C14 Ti2Ni3Si
functional: DFT-r2SCAN
atomic volume: 12.4 Å³ per atom

ZrGa3 [I4/mmm]
functional: DFT-r2SCAN
atomic volume: 17.2 Å³ per atom
experiment: volume 17.21 Å³/atom (diffraction)